Compound	Symmetry	Theory	Remark	Result	experimental value
Ni₂LaCaN₂	#115	DFT-r2SCAN	the magnetic order is undecided	net magnetic moment 0.17 μB per atom	-
Be₂CuRh	#225	DFT-r2SCAN	-	density 7.64 g/cm³; energy above competing phases 20 meV/atom; cohesive energy 4.67 eV/atom; states at Fermi level 0.30 per eV per atom	-
SrSi2-type BaSi₂	-	PBEsol, Reuss's bound at 300 K	-	Reuss bulk modulus at 300 K by PBEsol 55.3 GPa	BaSi2 (Pnma): bulk modulus = 27.94 GPa (powder, high-pressure X-ray diffraction)
Cs2KBiF6	Fm-3m	r²SCAN+rVV10	-	density 4.85 g/cm³; energy above competing phases 6 meV/atom; cohesive energy 3.93 eV/atom	-
ThPo	#221	phonons alone in PBEsol, at 300 K	-	mean free path of electrons at 300 K 27.1 nm	-
CsGeBr3	Pmc21	r²SCAN+rVV10	-	calculated Kane energy of the transition across the least direct gap 4.37 eV; calculated height of the onset of absorption above the band gap 0.13 eV	-
Ga₂O₃	#160	DFT-r2SCAN	-	electronic permittivity 3.96	Ga2O3 (C2/m): electronic permittivity = 3.61
Li3Sn	P63/mmc	DFT-r2SCAN	-	volume 20.4 Å³ per atom	-
AuAgF₄	#140	r²SCAN+rVV10	-	volume 14.3 Å³ per atom	volume = 15.12 Å³/atom (diffraction)
VSbO₄	#11	G0W0@r²SCAN	-	least direct gap by G0W0 from r2SCAN 3.99 eV; excess of the least direct gap over the band gap by G0W0 from r2SCAN 0.23 eV	-
PdLi₂H₄	#64	G0W0 with spin-orbit coupling	-	calculated band gap 2.10 eV	-
SrCdSnSe4	Ama2	Boltzmann equation in r²SCAN+rVV10	-	mean lattice thermal conductivity at 300 K by the Boltzmann equation in r2SCAN 1.01 W/(m K)	-
PdAs₂H	#53	DFT-r2SCAN	-	density 7.06 g/cm³; cohesive energy 3.11 eV/atom; states at Fermi level 0.21 per eV per atom	-
zinc-blende GaSb	F-43m	DFT-r2SCAN	-	net magnetic moment 0.00 μB per atom	-
B2 TiRu	Pm-3m	DFT-r2SCAN	-	phonon-limited resistivity at 300 K along the best direction in r2SCAN 5.21 μΩ cm; ratio of the highest to the lowest resistivity by direction in r2SCAN 1; phonon-limited resistivity at 77 K by Ziman's formula 0.47 μΩ cm; rise of the phonon-limited resistivity with temperature at 300 K in r2SCAN 0.40 % per K; Drude lifetime of the electrons at 300 K in r2SCAN 42.0 fs; plasma energy in r2SCAN 4.73 eV	-
SiO₂	#87	r²SCAN, of the electrons alone, at long wavelengths	-	birefringence 0.002; refractive index 1.468	SiO2 (amorphous, fused silica glass): refractive index = 1.458 (at 589 nm); SiO2 (quartz, P3121): size of the birefringence = 0.009 (approximate value)